Simulation summary

tetragonal RuPt$_2$ [I4/mmm] was studied in DFT-r2SCAN, where its cell length a equals 2.736 angstrom and its cell parameter along the c axis equals 11.77 angstrom. hexagonal La$_3$Ir$_2$PtSn$_3$ [P-62m] was studied in DFT-r2SCAN, where its average DOS within approximately ±0.2 eV of the Fermi level equals 0.468 states/eV per atom. Within MS-PBEl, tetragonal TiPd$_2$ [I4/mmm] is found to have an average DOS within approximately ±0.4 eV of the Fermi level of 0.621 states/eV per atom. Within rVV10, an isolated sheet of monoclinic ZrPt$_2$Se$_4$Te$_2$ [Cm] (1 layer) is found to have a formation enthalpy of -0.46 eV/atom. Within DFT-r2SCAN, a magnesium dopant on a sodium site (site 3 of 3) in rhombohedral Na$_3$InCl$_6$ [R3] (1 in 9) is found to have a theoretical width of the largest electronic gap close to E$_F$ of 2.487 eV and a theoretical occupied-unoccupied gap of 0.685 eV. A neutral vacant nickel site in tetragonal NiAg$_2$Cu$_4$ [I4mm] (35-atom cell) was studied in HISS, where its average DOS within approximately ±0.4 eV of the Fermi level equals 0.222 states/eV per atom. The (110) surface plane of tetragonal ordered TaW$_{0.5}$Mo$_{0.5}$ [P4/mmm] (4.5 Å film) was studied in DFT-PBEsol, where its work function φ equals 4.67 eV. An arsenic dopant on a selenium site (9-fold site) in trigonal BaTiSe$_3$ [P3m1] (5.56% As) was studied in DFT-r2SCAN, where its theoretical width of the largest electronic gap close to E$_F$ equals 0.552 eV and its theoretical occupied-unoccupied gap equals 0.000 eV. Experimentally, undoped BaTiSe3 (P31c) has a band gap of 0.2 eV (lowest absorption edge in polarised infrared transmission). An isolated sheet of monoclinic ordered Hf$_{0.75}$Ti$_{0.25}$S$_{0.75}$Se$_{1.25}$ [Pm] (2 layers) was studied in HSE06+D3(BJ), where its electron band mass equals 0.41 m0. A titanium dopant on an indium site (site 2 of 2) in epsilon-InSe [P-6m2] (1 in 16) was studied in BEEF-vdW, where its net spin magnetic moment per cell equals 0.985 μB and its max. atomic spin moment m$_s$ equals 0.745 μB. Within DFT-HSE06, the (100) surface plane of orthorhombic RhCo$_5$Ni$_2$ [Pmmn] (8.1 Å film) is found to have a theoretical band gap E$_g$ of 0.00 eV. Within DFT-PBEsol, the (010) surface plane of orthorhombic FeSb$_2$ [Pnnm] (12.9 Å film) (remark: doubtful) is found to have a magnetization M of 0.18 μB/atom. The (100) surface plane of tetragonal LaSnSe [P4/nmm] (4.2 Å film) was studied in DFT-r2SCAN, where its work function φ equals 4.82 eV. monoclinic ordered Mg$_{0.25}$Zn$_{0.75}$Se$_{0.25}$Te$_{0.75}$ [Cm] was studied in DFT (LDA), where its electron band mass equals 0.10 m0. The (100) surface plane of tetragonal CaTi$_2$Ga$_4$ [I4/mmm] (3.4 Å film) was studied in DFT-PBEsol, where its work function φ equals 4.49 eV. hexagonal Mn$_5$Ir [P-62m] was studied in DFT (LDA) (remark: doubtful: it includes the strain energy of another functional's geometry), where its formation enthalpy equals -0.14 eV/atom. Within OFR2, tetragonal TaW$_2$Mo$_5$ [I4/mmm] is found to have an average DOS within approximately ±0.4 eV of the Fermi level of 0.490 states/eV per atom. Within mBEEF, a tin dopant on an antimony site in hexagonal Hf$_4$AlC$_2$Sb [P-6m2] (1 in 4) is found to have an average DOS within approximately ±0.4 eV of the Fermi level of 0.346 states/eV per atom. monoclinic Li$_3$Lu$_3$SeS$_5$ [Cm] was studied in DFT-HSE06, where its bulk elastic modulus equals 51 GPa. The (100) surface plane of monoclinic Al$_6$PAs$_5$ [C2] (17.9 Å film) was studied in MACE-MPA-0 (machine-learned potential), where its specific surface energy equals 0.64 J/m^2. Within MACE-MPA-0 (machine-learned potential), Mg6Bi2N [Fm-3m] is found to have a formation enthalpy of -0.31 eV/atom. A neutral Mo interstitial in Hf5MoSi4 [P4/m] (30-atom cell, from the pure elements) was studied in DFT-r2SCAN, where its formation energy E$_f$ equals 4.54 eV. Within HSE06+D3(BJ), a niobium dopant on a tin site (site 1 of 3) in trigonal ZrSn$_3$S$_8$ [P3m1] (1 in 9) (remark: doubtful) is found to have a theoretical width of the largest electronic gap close to E$_F$ of 0.450 eV, a net spin magnetic moment per cell of 0.500 μB and a max. atomic spin moment m$_s$ of 0.274 μB. Within EAM (force field), triclinic Ta$_8$PdPt [P-1] is found to have a Hill-averaged shear modulus G$_H$ of 60.21 GPa, an E$_{Hill}$ of 162.8 GPa, a highest Gamma-point phonon wavenumber of the calculated cell of 169.3 1/cm, an energy relative to the composition-weighted average of Ta$_4$Pt and Ta$_4$Pd in their I4/m forms of 0.347 meV per atom, a Poisson's ratio from the Hill-averaged bulk and shear moduli of 0.352 and a polycrystalline longitudinal sound velocity of 4.026 km s⁻¹.